Computed values

CePd2Ge2 [I4/mmm] was studied in DFT-r2SCAN, where its mean atomic volume equals 19.1 A^3/atom.
LaPd<sub>2</sub>Ge<sub>2</sub> [I4/mmm] was studied in DFT-r2SCAN, where its mean atomic volume equals 19.5 A^3/atom.
Within DFT-r2SCAN, Pd<sub>15</sub>PtBi<sub>4</sub> [P4/mmm] is found to have a mean atomic volume of 16.8 A^3/atom.
Within DFT-r2SCAN, HgNi<sub>2</sub>Se<sub>3</sub> [P-3m1] is found to have a mean atomic volume of 19.1 A^3/atom.
Within r2SCAN+rVV10, Hg<sub>2</sub>UO<sub>4</sub> [P2<sub>1</sub>/c] (no spin) is found to have a mean atomic volume of 17.2 A^3/atom.
Within r2SCAN+rVV10, Ba2Cd3Bi4 [Cmce] is found to have a mean atomic volume of 31.5 A^3/atom.
Within DFT-r2SCAN, Ta<sub>5</sub>Mn<sub>3</sub> [P4/mmm] is found to have a mean atomic volume of 15.1 A^3/atom.
Within r2SCAN+rVV10, Pt<sub>3</sub>TlAs [P4mm] is found to have a mean atomic volume of 18.6 A^3/atom.
Within DFT-r2SCAN, CdSnSbAs [Cc] is found to have a mean atomic volume of 31.5 A^3/atom.
Within DFT-r2SCAN, TbScS<sub>3</sub> [Pnma] is found to have a mean atomic volume of 21.4 A^3/atom.
Hg<sub>2</sub>In<sub>2</sub>Te [R-3m] was studied in r2SCAN+rVV10, where its mean atomic volume equals 28.1 A^3/atom.
Y<sub>2</sub>Hf<sub>2</sub>N<sub>3</sub> [C2/m] was studied in DFT-r2SCAN, where its mean atomic volume equals 15.1 A^3/atom.
Within DFT-r2SCAN, Li<sub>24</sub>Nb<sub>7</sub>WO<sub>32</sub> [Cm] is found to have a mean atomic volume of 9.2 A^3/atom.
Within r2SCAN+rVV10, Lu2Ir [Pnma] is found to have a mean atomic volume of 22.2 A^3/atom.
Within optB86b-vdW, SmSI [R-3m] is found to have a mean atomic volume of 32.5 A^3/atom. In the lab, SmSI (R-3m) shows a volume of 32.46 Å³/atom (diffraction).
Ca<sub>4</sub>S<sub>3</sub> [R-3m] was studied in r2SCAN+rVV10, where its mean atomic volume equals 25.8 A^3/atom.
YCr<sub>2</sub>Si<sub>2</sub>C [P4/mmm] was studied in DFT-r2SCAN, where its mean atomic volume equals 13.9 A^3/atom.
RbAgS<sub>3</sub> [C2/c] was studied in DFT-r2SCAN, where its mean atomic volume equals 27.2 A^3/atom.
Within DFT-r2SCAN, Fe<sub>5</sub>B<sub>2</sub>P [I4/mcm] is found to have a mean atomic volume of 9.7 A^3/atom. Measurements on Fe5B2P (I4/mcm) find a volume of 9.70 Å³/atom (diffraction).
Within DFT-r2SCAN, Ru4Ir3 [P63/m] is found to have a mean atomic volume of 13.8 A^3/atom.
monoclinic LaPO<sub>4</sub> was studied in DFT-HSE06, where its mean atomic volume equals 12.9 A^3/atom. Experiment gives LaPO4 (P21/c) a volume of 12.74 Å³/atom (diffraction).
Within DFT-r2SCAN, Nb3Zn2N [P4132] is found to have a mean atomic volume of 14.2 A^3/atom.
Ga16Mo7SeO48 [Fmmm] was studied in r2SCANh, where its mean atomic volume equals 10.1 A^3/atom.
Within r2SCAN+rVV10, La<sub>10</sub>Cu<sub>2</sub>Sn<sub>3</sub>Bi<sub>3</sub> [P-62m] is found to have a mean atomic volume of 30.9 A^3/atom.
Ba8Ga8O19 [C2/m] was studied in DFT-HSE06, where its mean atomic volume equals 14.9 A^3/atom.
Within r2SCAN+rVV10, CaMn<sub>2</sub>Sb<sub>2</sub> [P-3m1] is found to have a mean atomic volume of 26.0 A^3/atom.
MoRhP [Pnma] was studied in r2SCAN+rVV10, where its mean atomic volume equals 13.4 A^3/atom.
Ni<sub>31</sub>Si [I4/mmm] was studied in DFT-r2SCAN, where its mean atomic volume equals 10.5 A^3/atom.
Ba<sub>3</sub>SrSn<sub>4</sub>O<sub>12</sub> [Pmmm] was studied in DFT-r2SCAN, where its mean atomic volume equals 13.9 A^3/atom.
Within r2SCAN+rVV10, InGeTe<sub>2</sub> [R-3m] is found to have a mean atomic volume of 27.8 A^3/atom.
Within DFT-r2SCAN, LiMgIn [P3m1] is found to have a mean atomic volume of 20.6 A^3/atom.
Within DFT-r2SCAN, RaZrO3 [Pm-3m] is found to have a mean atomic volume of 15.3 A^3/atom.